First-principles data

At the r²SCAN level, K4ZnAs2 in R-3m (remark: doubtful) shows a hole mass (harmonic mean over directions) of 2.287 m_e.

According to GGA-PBEsol, WMo3N4 in P-6m2 has a volume of 9.9 Å³ per atom.

At the GGA-PBEsol level, cubic Cu3Rh in Pm-3m, #221 shows a formation energy of 0.06 eV per atom.

At the EAM (force field) level, cubic W3Ag in Pm-3m, #221 shows a volume of 17.6 Å³ per atom.

Experimentally, Pt2Si (I4/mmm) at ambient pressure has a volume of 15.49 Å³/atom (diffraction). According to r²SCAN, tetragonal diplatinum silicide in I4/mmm, #139 (under 8 GPa) has a volume of 15.0 Å³ per atom.

At the GFN1-xTB (tight binding) level, trigonal Ge5Si in P3m1, #156 (biaxially strained by +0.75% in the (11-20) plane) shows an energy relative to the unstrained cell of 1.129 meV/atom and a mean in-plane stress, positive in tension of 0.982 GPa.

According to GGA-PBEsol, tetragonal SrRh2Ge2 in I4/mmm, #139 (remark: without LO-TO splitting) has a highest zone-center phonon of 264 cm⁻¹.

At the rigid-ion Morse (force field) level, rutile tin dioxide in P4_2/mnm, #136 ((001) biaxial strain, ε_∥ = -1.5%, ε_⊥ = 0) shows an energy relative to the unstrained cell of 8.543 meV/atom and a mean in-plane stress, positive in tension of -7.940 GPa.

Experimentally, unstrained NbC (Fm-3m) has a band gap of 0 eV (a metal, no gap). At the r²SCAN level, rock-salt niobium monocarbide ([110] axis strained uniaxially by +1.2%) shows a calculated band gap of 0.00 eV.

At the HSE06@PBE level, antifluorite lithium selenide in Fm-3m, #225 shows a calculated smallest direct gap of 4.439 eV.

In experiments on CaMgC2O6 (R-3) at ambient pressure, the volume is 10.69 Å³/atom (diffraction). At the PET-OMAD-S (machine-learned potential) level, dolomite CaMgC2O6 in R-3 (at 12 GPa) shows a volume of 9.6 Å³ per atom.

According to GGA-PBEsol, tetragonal PdNiSi4 in P4/mmm, #123 (remark: without LO-TO splitting) has a highest zone-center phonon of 368 cm⁻¹.

At the PBE0@PBE level, CsBrF6 in R-3 shows a calculated smallest direct gap of 6.094 eV.

At the GGA-PBEsol level, LiAg3Br4 in Pm-3m shows a density of 6.004 g/cm³, a mean distance to the nearest neighbour of 2.822 Å, a lattice constant a of 5.644 Å, a mean distance from Ag to its 6 nearest neighbours of 2.822 Å and a mean distance from Li to its 6 nearest neighbours of 2.822 Å.

In the lab, unstrained K2PdC2 (P-3m1) shows a smallest direct gap of 2.55 eV (powder, diffuse reflectance). According to HSE06@PBE, trigonal K2PdC2 in P-3m1, #164 ([0001] axis strained uniaxially by +1%) has a calculated smallest direct gap of 2.414 eV.

According to GGA-PBEsol, BeTe in F-43m (at 6 GPa) has a static dielectric constant of 8.5.

Experimentally, CaTl (Pm-3m) has a volume of 28.47 Å³/atom (diffraction). According to PET-OMAD-S (machine-learned potential), CsCl-type CaTl has a volume of 28.0 Å³ per atom.

According to GGA-PBEsol, tetragonal Ga2AlN3 in I-4m2, #119 (biaxially strained by +1% in the (001) plane) has an elastic constant C33 of 253.3 GPa, an elastic constant C44 of 158.4 GPa, an energy relative to the unstrained cell of 1.503 meV/atom, a mean in-plane stress, positive in tension of 2.484 GPa, a Poisson's ratio (Hill average) of 0.256 and a longitudinal speed of sound in a polycrystal of 8.010 km/s.

As measured, KBiS2 (R-3m) has a = 4.13, c = 22.095 Å (293 K, synchrotron powder diffraction). At the GGA-PBEsol level, alpha-NaFeO2-type potassium bismuth sulfide shows a density of 4.872 g/cm³, a mean distance to the nearest neighbour of 2.916 Å, a lattice constant a of 4.090 Å, a lattice constant c of 22.03 Å and a mean distance from the K site to its 6 nearest neighbours of 3.164 Å.

According to GGA-PBEsol, rock-salt calcium telluride in Fm-3m, #225 has a mean lattice thermal conductivity at 300 K of 10.11 W/(m K) and a mean lattice thermal conductivity at 300 K with a single isotope of each element of 10.51 W/(m K).

Experiment gives unstrained AlP (F-43m) a Debye temperature of 687 K (300 K). At the GGA-PBEsol level, zinc-blende aluminum phosphide in F-43m, #216 (+3.6% shear deformation between [110] and [001]) shows a longitudinal speed of sound in a polycrystal of 7.923 km/s, a transverse speed of sound in a polycrystal of 4.421 km/s and an elastic Debye temperature of 536.0 K.

According to GGA-PBEsol, trigonal PdAuInSb in P3m1, #156 (remark: without LO-TO splitting) has a highest zone-center phonon of 183 cm⁻¹.

According to GGA-PBEsol, trigonal SrGaSiH in P3m1, #156 (biaxially strained by +1.2% in the (0001) plane) has a shear modulus (Hill average) of 43.93 GPa, a Young's modulus (Hill average) of 102.3 GPa, an elastic constant C11 of 143.0 GPa, an elastic constant C12 of 29.21 GPa and an elastic constant C13 of 22.32 GPa.

At the r²SCAN level, MgCN2 in R-3m (+1.2% biaxial strain in the (0001) plane) shows a strain normal to the (0001) plane of -0.353 %.